Simulation summary

| formula | symmetry | case | theory | remark | result | experiment |
|---|---|---|---|---|---|---|
| InGaSeTe | Cm | sheet, 2 layers | PBE+D3(BJ) | doubtful | ionization energy 5.1 eV | - |
| ordered Hf0.75Zr0.25S2 | P2/m | free-standing 2D crystal, 1 ML | rev-vdW-DF2 | - | formation energy -1.7 eV/atom | - |
| AsGa2N | P-4m2 | antimony substitutional on nitrogen, 1-in-8 replacement | PBEsol | - | lattice constant a 3.671 Å; lattice constant c 5.147 Å; mean distance from the doped site to its 4 nearest neighbours 2.633 Å; change in volume per atom 5.677 % | - |
| AgLi6Zn(10-10) surface | R-3m | 6.5 Å thick | PET-OMat-S (machine-learned potential) | - | surface energy 0.6 J/m2 | - |
| Be2Si2TaY | P-3m1 | lanthanum substitutional on yttrium, 1-in-4 replacement | PW91 | doubtful: it includes the strain energy of another functional's geometry | substitution energy 0.7 eV | - |
| S3SeSnZr | P3m1 | - | rev-vdW-DF2 | - | calculated widest gap near the Fermi level 0.431 eV; calculated gap between filled and empty levels 0.431 eV | - |
| CeIr2Si2 | Cmme | gallium substitutional on silicon (5-fold site), 1-in-12 replacement | LDA | - | lattice constant a 5.808 Å; lattice constant b 5.818 Å; lattice constant c 9.772 Å; mean distance from the doped site to its 5 nearest neighbours 2.481 Å; change in volume per atom 0.693 % | - |
| Bi2Te3 | R-3m | sheet, 2 layers | SevenNet-0+D3(BJ) (machine-learned potential) | - | cleavage energy 0.4 J/m2 | - |
| marcasite-type FeSe2(010) surface | Pnnm | 14.5 Å thick | r2SCAN+rVV10 | doubtful | ionization energy 5.1 eV | - |
| AgInS2 | Pna21 | - | HSE06@PBE | - | calculated smallest direct gap 1.587 eV | band gap 1.98 eV (300 K, polarized electroreflectance) |
| GeSi3Sn2(11-20) surface | P3m1 | H-passivated thin film, t = 4.1 Å | r2SCAN | - | ionization energy 5.2 eV | - |
| β-NaFeO2-type MgN2Si | - | neutral nitrogen-site vacancy (site 1 of 2), periodic cell with 32 atoms | PBE0+D4 | doubtful | calculated widest gap near the Fermi level 2.069 eV | undoped MgN2Si (wurtzite-type superstructure, orthorhombic, Pna21): band gap 5.6 eV (powder, X-ray absorption and emission spectroscopy) |
| SSeW | P3m1 | free-standing 2D crystal, 1 ML | r2SCAN | doubtful | ionization energy 5.9 eV | - |
| chalcopyrite AlCuS2(110) surface | I-42d | 7.6 Å thick | HSEsol | - | electron affinity 3.6 eV | - |
| Ca2Nb2O7 | Fd-3m | Zr substituting for Nb, 1 in 8 | PBEsol | - | lattice constant a 10.43 Å; mean distance from the doped site to its 6 nearest neighbours 2.069 Å; change in volume per atom 0.605 % | - |
| ordered Sn0.25Si0.75 | P2_1/m | bismuth substitutional on tin, 1-in-8 replacement | r2SCAN | - | density of states within about 0.4 eV of the Fermi level 0.194 states/eV per atom | - |
| GeNiPtSi | - | (010)-cut slab, roughly 12 angstroms thick | r2SCAN | - | density of states at the Fermi level 0.441 states/eV per atom | - |
| TaNb3P4 | C2 | - | PET-OMAD-S (machine-learned potential) | - | shear modulus (Hill average) 97.24 GPa; Young's modulus (Hill average) 247.8 GPa; highest zone-centre vibration of the computed cell 390.8 cm⁻¹; energy of mixing from NbP and TaP in the I41md structure -1.808 meV/atom | - |
| ordered Mg0.5Cd0.5S0.5Se0.5(11-20) surface | P3m1 | 4.2 Å thick | PBEsol | - | electron affinity 3.6 eV | - |
| half-Heusler NiSbY | - | - | r2SCAN | - | hole mass (harmonic mean over directions) 0.227 m_e; highest zone-centre vibration of the computed cell 207.1 cm⁻¹ | - |
| AlGaN4ScY | Pm | - | PBEsol | - | formation energy -1.3 eV/atom | - |
| HfPdSi | Pnma | germanium substitutional on silicon, 1-in-8 replacement | MACE-MPA-0 (machine-learned potential) | - | substitution energy 0.4 eV | - |
| ordered Al0.25In0.5Ga0.25Te0.25Se0.75 | Cm | - | LDA | doubtful: it includes the strain energy of another functional's geometry | formation energy -0.5 eV/atom | - |
| diamond-cubic Ge(001) surface | - | H-passivated thin film, t = 4.3 Å | PBEsol | - | electron affinity 3.3 eV | - |